Calculated properties

GW (G0W0@PBEsol) run on rhombohedral SrPbTiSnO₆ [R3m] finished: theoretical band gap = 3.95 eV
rev-vdW-DF2 run on rhombohedral GeBiSbTe₄ [R3m], two-dimensional crystal, 2 monolayers finished: theoretical band gap = 0.49 eV [expt.: bulk GeBiSbTe4 (trigonal, R-3m): band gap = 0.2 eV]
AM05 run on trigonal In₆As₃SbP₂(101̄0) surface [P31m], thickness t = 19.3 Å finished: theoretical band gap = 0.68 eV
HSE06@PBE run on zinc-blende HfC [F-43m] finished: theoretical band gap = 0.88 eV
GW (G0W0@PBEsol) run on tetragonal TlAlSe₂ [I4/mcm] finished: theoretical band gap = 1.07 eV
HSE06@PBE run on rhombohedral MgSnSSe(112̄0) surface [R3m], thickness t = 5.9 Å finished: theoretical band gap = 2.28 eV
PW91 run on monoclinic AlPN₂ [C2/m], two-dimensional crystal, 1 monolayer finished: theoretical band gap = 1.67 eV
LDA run on AgCuAl₂, slab model of the (110) surface, ca. 8 Å thick, outermost silver exchanged for palladium finished: theoretical band gap = 0.00 eV
PBEsol run on rhombohedral YSc₂AlN₄ [R3m] (remark: doubtful: the gap is so narrow that the bands may be crossed or inverted) finished: theoretical band gap = 0.09 eV
LDA run on orthorhombic ZrSi₂O₆ [C222] finished: theoretical band gap = 4.77 eV
TPSS run on alpha-quartz silicon dioxide [P3₂21] finished: theoretical band gap = 6.25 eV [expt.: band gap = 9.0 eV (quartz, approximate)]
PBEsol run on orthorhombic Ta₂NbC₃(001) surface [Immm], thickness t = 9.4 Å finished: theoretical band gap = 0.00 eV
PBE run on CuBiTeSe [Pmc21], (010) surface, 4.4 Å film finished: theoretical band gap = 0.81 eV
HSE06@PBE run on tetragonal barium peroxide(110) surface, thickness t = 8.0 Å (remark: doubtful: the cell, or its vacuum, may be too small for this result) finished: theoretical band gap = 3.71 eV
HSE06@PBE run on orthorhombic LiC(100) surface [Immm], thickness t = 9.1 Å finished: theoretical band gap = 4.66 eV
PBE run on cubic tantalum hemicarbide(001) surface [Fd3̄m], thickness t = 4.4 Å finished: theoretical band gap = 0.00 eV [expt.: bulk Ta2C (hexagonal L'3 type, P63/mmc): band gap = 0 eV (a metal, no gap)]
LDA run on tetragonal PbSnTe₂(110) surface [P4/mmm], thickness t = 12.7 Å finished: theoretical band gap = 0.72 eV
r²SCAN run on monoclinic Nb₂Cr₂CN [P2₁/m] finished: theoretical band gap = 0.00 eV
GLLB-SC run on zinc-blende InP [F-43m] finished: theoretical band gap = 1.50 eV [expt.: band gap = 1.35 eV (cubic (-43m))]
LDA run on tetragonal SiC₃ [P4̄m2] finished: theoretical band gap = 1.34 eV
PBEsol run on trirutile magnesium tantalate(001) surface, thickness t = 13.8 Å finished: theoretical band gap = 2.63 eV [expt.: bulk MgTa2O6 (P42/mnm): band gap = 4.28 eV (absorption edge in optical transmission)]
r2SCAN+SOC run on SnCuO2 [P4mm], sheet, 2 layers finished: theoretical band gap = 0.00 eV
PBE0 run on antiferrodistortive STO finished: theoretical band gap = 4.22 eV [expt.: band gap = 3.2 eV (single crystal, 4.2 K, spectroscopic ellipsometry)]
PBEsol run on SnPt₂S₂Se₄, two-dimensional crystal finished: theoretical band gap = 1.69 eV
PBEsol run on monoclinic Mn₂Cu₃(100) surface [C2/m], thickness t = 11.0 Å finished: theoretical band gap = 0.00 eV
HSE06 run on germanium(001) surface, hydrogen-terminated film, 10.1 Å thick finished: theoretical band gap = 1.81 eV
HSE06 run on Pd2TeS3, sheet (remark: doubtful: the step to a band edge, which was taken from another method's bands, may not hold here) finished: theoretical band gap = 1.94 eV
PBE0@PBE run on SrPbCl₄, slab model of the (112̄0) surface, ~8 Å thick ({110} of the parent cubic lattice), outermost Pb replaced by Hg finished: theoretical band gap = 4.27 eV
r²SCAN run on rhombohedral silver chromium disulfide(112̄0) surface [R3m], thickness t = 3.5 Å finished: theoretical band gap = 0.00 eV
LDA run on monoclinic RuNiGe₂(100) surface [P2₁], thickness t = 9.5 Å finished: theoretical band gap = 0.00 eV
PBE run on trigonal InGaAl₂N₄(112̄0) surface [P3m1], thickness t = 4.9 Å finished: theoretical band gap = 0.98 eV
PBE run on β1-Cu3Al [Fm-3m], (110) surface, 8.3 Å film finished: theoretical band gap = 0.00 eV